Computed values

Task: estimate the DFT (PBEsol) result for a nanosheet of HfTaSe2Te2 (uniaxially strained by +1% along a shortest lattice vector) (remark: doubtful).
Answer: work function 4.41 eV

Task: estimate the B3LYP result for ordered PbHf0.5Ti0.5S3 (Pmm2).
Answer: calculated smallest direct gap 2.280 eV

Q: What does PBE+D3(BJ) give for Hf3Ta2S6Se4 (P3m1) ((0001)-plane biaxial strain: +1.2%)?
A: The strain normal to the (0001) plane is -0.523 %.

Task: estimate the DFT (PBE) result for YIn2Al2N5 (Cm).
Answer: density 5.242 g/cm³, mean distance to the nearest neighbour 1.998 Å, lattice constant a 11.40 Å, lattice constant b 3.398 Å, lattice constant c 8.419 Å and β of the conventional cell 120.8 °

Task: estimate the DFT (PBEsol) result for ordered In0.75Al0.25P0.25As0.75 (P3m1).
Answer: formation energy -0.24 eV per atom

Q: What does PET-OMat-S (machine-learned potential) give for NbWSi4 (F222)?
A: The bulk modulus is 187 GPa.

Q: What does DFT (PBEsol) give for Ag5CuSn2 (Pmm2) (+0.75% [100] uniaxial strain)?
A: The lattice constant a is 4.747 Å, the lattice constant b is 5.810 Å, the lattice constant c is 5.085 Å, the density is 9.948 g/cm³, the mean distance to the nearest neighbour is 2.861 Å and the shortest distance from Ag to its first shell of neighbours is 2.830 Å.

Q: What does DFT (PBEsol) give for Pb2TiSnO6 (P4/mmm) (P = 4 GPa)?
A: The volume is 12.5 Å³ per atom.

Task: estimate the DFT (LDA) result for SnPtS4 (P-3m1) (-1% biaxial strain in the (0001) plane).
Answer: electron effective mass 0.38 electron masses

Q: What does DFT (PBEsol) give for MgSn2O5 (Cmcm)?
A: The formation energy is -2.00 eV per atom.

Q: What does HSE06@PBE give for MgZnO2 (C2/m) (-1.2% uniaxial strain along [100])?
A: The calculated band gap is 4.09 eV.
Measurements on MgZnO2 (alloy, P63mc) find a band gap of 4.5 eV (film).

Task: estimate the DFT (PBEsol) result for Y2Sc2GaN5 (Cm) (on the lattice of Y2Sc2InN5).
Answer: calculated smallest direct gap 1.248 eV

Q: What does DFT (PBE) give for VPtTe4 (P2/m) (-3% biaxial strain in the (001) plane)?
A: The density of states within about 0.2 eV of the Fermi level is 0.491 states/eV per atom, the spin polarisation near the Fermi level is 35.27 % and the largest spin moment on one atom is 2.064 μB.

Task: estimate the DFT (PBEsol) result for ZrTiN2 (P4/mmm) (-0.5% uniaxial strain along [001]).
Answer: volume 10.6 Å³ per atom

Task: estimate the DFT (LDA) result for PtNiSi (F-43m) (remark: doubtful: the cell is unstable against strain in DFT).
Answer: elastic constant C11 217.1 GPa, elastic constant C12 203.1 GPa and elastic constant C44 -29.96 GPa

Q: What does DFT (PBE) give for ordered Mg0.5Zn0.5WO4 (P2) (under biaxial strain of +3% in the (001) plane, other dimensions fixed)?
A: The static dielectric constant is 20.9.

Q: What does TPSS give for BaSrTiPbO6 (Pmm2)?
A: The calculated band gap is 1.47 eV.

Task: estimate the DFT (LDA) result for B2NP (R3m).
Answer: volume 8.5 Å³ per atom

Q: What does HSE03 give for ordered In0.25Al0.75As (Amm2)?
A: The calculated smallest direct gap is 1.811 eV.

Q: What does DFT (PBEsol) give for FeNiP (Pm) ((010)-plane biaxial strain: +2%)?
A: The calculated band gap is 0.00 eV.

Task: estimate the GLLB-SC result for SiC3 (Imm2) (+3% strain along [100], no Poisson relaxation).
Answer: calculated band gap 1.21 eV

Q: What does DFT (LDA) give for Na9Sn4 (Cmcm)?
A: The density of states within about 0.4 eV of the Fermi level is 0.268 states/eV per atom.

Task: estimate the PET-MAD-S 1.6 (machine-learned potential) result for TiNb4N5 (Immm) (remark: without LO-TO splitting).
Answer: highest zone-center phonon 612 cm⁻¹

Q: What does PBE+D3(BJ) give for ordered Rb0.5Li0.5F (C2/c) (+1.6% [100] uniaxial strain) (remark: doubtful)?
A: The hole mass (harmonic mean over directions) is 6.512 m_e.

Q: What does DFT (PBE) give for Li4AgF5 (C2/m)?
A: The volume is 10.5 Å³ per atom.

Q: What does TPSS give for Nb2WTiO8 (Pm) (remark: doubtful: it includes the strain energy of another functional's geometry)?
A: The formation energy is -2.48 eV per atom.

Q: What does DFT (r2SCAN) give for cubic perovskite BaRuO3 (P = 2 GPa)?
A: The density of states within about 0.2 eV of the Fermi level is 0.248 states/eV per atom, the spin polarisation near the Fermi level is -54.58 % and the largest spin moment on one atom is 1.289 μB.

Q: What does MACE-MPA-0+D3(BJ) (machine-learned potential) give for Ga2AlN3 (P3m1) (under biaxial strain of +4.5% in the (0001) plane, other dimensions fixed)?
A: The lowest optical phonon at the zone centre (negative if imaginary) is 119.2 cm⁻¹.

Task: estimate the DFT (LDA) result for rock-salt ZnS (Fm-3m) (remark: without LO-TO splitting).
Answer: highest zone-center phonon 136 cm⁻¹
When ZnS (F-43m) is measured, the highest zone-centre phonon is 277 cm⁻¹ (Raman scattering at room temperature).

Q: What does DFT (PBE) give for h-BN ((0001)-plane biaxial strain: -2%)?
A: The calculated smallest direct gap is 3.617 eV.
In experiments on BN (hexagonal (h-BN), P63/mmc), the smallest direct gap is 6.4 eV (film, 300 K, photocurrent spectroscopy).

Task: estimate the DFT (PBE) result for PtNi7Si8 (Cm) (P = 7.5 GPa).
Answer: longest distance from Si to its first shell of neighbours 2.763 Å and change in volume -3.987 %

Task: estimate the DFT (PBEsol) result for Cs2PtI6 (Fm-3m) (-1.2% biaxial strain in the (001) plane).
Answer: volume 39.4 Å³ per atom
In experiments on unstrained Cs2PtI6 (Fm-3m), the volume is 38.59 Å³/atom (diffraction).